Simulation summary

Calculations on orthorhombic Co₄Ni₃(0 0 1) surface [No. 71] (half a layer of Co termination above Ni, Co and Co) with r²SCAN yield a work function φ of 4.55 eV.
Calculations on cinnabar HgTe with r²SCAN+rVV10 yield an atomic volume of 30.8 Å3/atom. Experimentally, HgTe (F-43m) has a volume of 34.01 Å³/atom (diffraction).